First-principles data

Ba$_{4}$AsTe$_{2}$Br (I4/mmm) by HSE06 -> density 4.801 g/cm³, mean distance to the nearest neighbour 3.345 Å, lattice constant a 6.870 Å, lattice constant c 14.06 Å, mean distance from the As site to its 6 nearest neighbours 3.351 Å
Mn$_{4}$NbSc$_{3}$ (Pmmm) by GGA-PBEsol -> density 6.118 g/cm³, mean distance to the nearest neighbour 2.634 Å, lattice constant a 3.090 Å, lattice constant b 4.436 Å, lattice constant c 8.860 Å, mean distance from the Sc site to its first shell of neighbours 2.863 Å
In$_{4}$Cu$_{4}$AgPd$_{3}$ (P3m1) by GGA-PBEsol -> density 10.07 g/cm³, mean distance to the nearest neighbour 2.646 Å, lattice constant a 4.430 Å, lattice constant c 11.06 Å, mean distance from the Pd site to its first shell of neighbours 2.899 Å
CrMoP2 (P-6m2), P-6m2 order with 6% unlike pairs by r²SCAN -> density 6.526 g/cm³, mean distance to the nearest neighbour 2.375 Å, lattice constant a 3.166 Å, lattice constant c 24.60 Å
V$_{4}$NO (I4$_{1}$md) by GGA-PBEsol -> density 6.210 g/cm³, mean distance to the nearest neighbour 1.927 Å, lattice constant a 6.684 Å, lattice constant c 5.597 Å, mean distance from the V site to its 3 nearest neighbours 1.969 Å
ZnAl2SiN4 (I-42m) by GGA-PBEsol -> density 4.080 g/cm³, mean distance to the nearest neighbour 1.824 Å, lattice constant a 4.409 Å, lattice constant c 8.521 Å, mean distance from the Si site to its 4 nearest neighbours 1.755 Å
Ag$_{3}$Na$_{3}$As$_{2}$ (R$\bar{3}$m) by r²SCAN -> density 4.868 g/cm³, mean distance to the nearest neighbour 2.776 Å, lattice constant a 5.608 Å, lattice constant c 20.38 Å, mean distance from the Na site to its first shell of neighbours 3.478 Å
AlTa$_{8}$P$_{3}$ (P422) by r²SCAN -> density 13.73 g/cm³, mean distance to the nearest neighbour 2.562 Å, lattice constant a 6.081 Å, lattice constant c 5.127 Å, mean distance from the Al site to its 10 nearest neighbours 2.638 Å
SrSiVSbO$_{8}$ (P3) by GGA-PBEsol -> density 4.453 g/cm³, mean distance to the nearest neighbour 1.831 Å, lattice constant a 5.083 Å, lattice constant c 6.940 Å, mean distance from the Sb site to its 4 nearest neighbours 1.883 Å
IrFe$_{4}$Ti (F$\bar{4}$3m), uniaxial strain ∥ [001]: -2.4% by GGA-PBEsol -> density 10.89 g/cm³, mean distance to the nearest neighbour 2.426 Å, shortest distance from Ir to its first shell of neighbours 2.682 Å, longest distance from Ir to its first shell of neighbours 2.842 Å, mean transverse strain 0.828 %
HgGeO3 (#167) by r²SCAN -> density 9.936 g/cm³, mean distance to the nearest neighbour 1.994 Å, lattice constant a 5.315 Å, lattice constant c 13.17 Å, mean distance from the Hg site to its 3 nearest neighbours 2.243 Å
ZrCdCu$_{2}$Te$_{4}$ (Aem2) by r²SCAN -> density 5.754 g/cm³, mean distance to the nearest neighbour 2.620 Å, lattice constant a 8.793 Å, lattice constant b 8.856 Å, lattice constant c 12.47 Å, mean distance from the Zr site to its 4 nearest neighbours 2.783 Å
Rb3Cs3Cd6AsP5 (P31m) by HSE06 -> density 4.476 g/cm³, mean distance to the nearest neighbour 2.968 Å, lattice constant a 7.718 Å, lattice constant c 11.21 Å, mean distance from the Cs site to its 12 nearest neighbours 3.881 Å
Fr2NiH4 (I4/mmm) by HSE06 -> density 4.899 g/cm³, mean distance to the nearest neighbour 2.007 Å, lattice constant a 6.367 Å, lattice constant c 8.507 Å, mean distance from the Ni site to its 4 nearest neighbours 1.538 Å
Pd$_{3}$PtGe$_{2}$ (P$\bar{6}$m2) by r²SCAN -> density 12.08 g/cm³, mean distance to the nearest neighbour 2.590 Å, lattice constant a 4.271 Å, lattice constant c 5.736 Å, mean distance from the Pd site to its first shell of neighbours 2.824 Å
hexagonal WC by r²SCAN -> density 15.54 g/cm³, mean distance to the nearest neighbour 2.203 Å, lattice constant a 2.917 Å, lattice constant c 2.840 Å, shortest distance from W to another atom 2.203 Å [measured: density 15.6 g/cm³ (ceramic, hot-pressed), a = 2.906, c = 2.837 Å (hexagonal WC, ceramic, X-ray diffraction)]
bunsenite (NiO), (001) biaxial strain, ε = +1.6% by r²SCAN (remark: not the ground state) -> density 6.608 g/cm³, mean distance to the nearest neighbour 2.072 Å, shortest distance from Ni to its first shell of neighbours 2.072 Å, longest distance from Ni to its first shell of neighbours 2.128 Å, strain normal to the (001) plane -1.055 % [measured: unstrained NiO (bunsenite, Fm-3m): density 6.898 g/cm³]
HfRh (P4/mmm) by GGA-PBEsol -> density 13.77 g/cm³, mean distance to the nearest neighbour 2.807 Å, lattice constant a 3.165 Å, lattice constant c 3.389 Å, mean distance from the Hf site to its 12 nearest neighbours 2.926 Å
GaV$_{2}$ (Cmcm) by r²SCAN -> density 6.976 g/cm³, mean distance to the nearest neighbour 2.565 Å, lattice constant a 4.084 Å, lattice constant b 12.04 Å, lattice constant c 3.323 Å, mean distance from the Ga site to its 14 nearest neighbours 2.798 Å
SnH3Br (Cmc21) by HSE06+D3 -> density 3.253 g/cm³, mean distance to the nearest neighbour 1.875 Å, lattice constant a 7.915 Å, lattice constant b 5.938 Å, lattice constant c 8.759 Å, mean distance from the Sn site to its 3 nearest neighbours 1.690 Å
PbS$_{2}$ (Fm$\bar{3}$m) by r²SCAN -> density 5.920 g/cm³, mean distance to the nearest neighbour 2.913 Å, lattice constant a 6.727 Å, mean distance from the S site to its 4 nearest neighbours 2.913 Å
AsSe (P6$_{3}$/mmc), 4.5 GPa by r²SCAN+D3(BJ) -> density 5.353 g/cm³, mean distance to the nearest neighbour 2.613 Å, shortest distance from As to another atom 2.613 Å [measured: AsSe (monoclinic, P21/c) at ambient pressure: density 4.811 g/cm³]
AlZnAgSe$_{3}$ (Cc) by HSE06 -> density 4.979 g/cm³, mean distance to the nearest neighbour 2.432 Å, lattice constant a 7.147 Å, lattice constant b 12.27 Å, lattice constant c 7.134 Å, β of the conventional cell 111.3 °
Zn$_{3}$Pb$_{4}$S$_{7}$ (R3m) by GGA-PBEsol -> density 7.027 g/cm³, mean distance to the nearest neighbour 2.706 Å, lattice constant a 3.867 Å, lattice constant c 68.40 Å, mean distance from the S site to its 6 nearest neighbours 2.772 Å
CdZnMg$_{4}$S$_{6}$ (C2) by HSE06 -> density 3.632 g/cm³, mean distance to the nearest neighbour 2.567 Å, lattice constant a 6.400 Å, lattice constant b 11.07 Å, lattice constant c 6.405 Å, β of the conventional cell 109.6 °
MgHg2Be2Te5 (Imm2) by HSE06 -> density 6.098 g/cm³, mean distance to the nearest neighbour 2.647 Å, lattice constant a 4.301 Å, lattice constant b 4.316 Å, lattice constant c 31.73 Å, mean distance from the Be site to its 4 nearest neighbours 2.519 Å
AlIn$_{5}$Sb$_{6}$ (Pm) by HSE06 -> density 5.420 g/cm³, mean distance to the nearest neighbour 2.776 Å, lattice constant a 7.936 Å, lattice constant b 4.581 Å, lattice constant c 11.22 Å, β of the conventional cell 89.97 °
BaAsO$_{3}$ (Fm$\bar{3}$m) by HSE06 -> density 6.689 g/cm³, mean distance to the nearest neighbour 2.096 Å, lattice constant a 8.025 Å, mean distance from the As site to its 6 nearest neighbours 2.006 Å
H$_{2}$MgF$_{4}$ (C2/m) by rev-vdW-DF2 -> density 2.650 g/cm³, mean distance to the nearest neighbour 1.263 Å, lattice constant a 9.920 Å, lattice constant b 4.079 Å, lattice constant c 3.321 Å, β of the conventional cell 107.4 °
V15Nb (Cmmm) by r²SCAN -> density 6.536 g/cm³, mean distance to the nearest neighbour 2.567 Å, lattice constant a 6.016 Å, lattice constant b 8.472 Å, lattice constant c 8.544 Å, mean distance from the Nb site to its 8 nearest neighbours 2.641 Å
SnGaAlZnLa (P4mm) by r²SCAN -> density 6.308 g/cm³, mean distance to the nearest neighbour 2.726 Å, lattice constant a 4.537 Å, lattice constant c 21.47 Å, mean distance from the Sn site to its 5 nearest neighbours 2.754 Å
TiSnPb$_{2}$O$_{6}$ (P4/mmm) by r²SCAN -> density 8.696 g/cm³, mean distance to the nearest neighbour 2.140 Å, lattice constant a 4.021 Å, lattice constant c 7.995 Å, mean distance from the Sn site to its 6 nearest neighbours 2.030 Å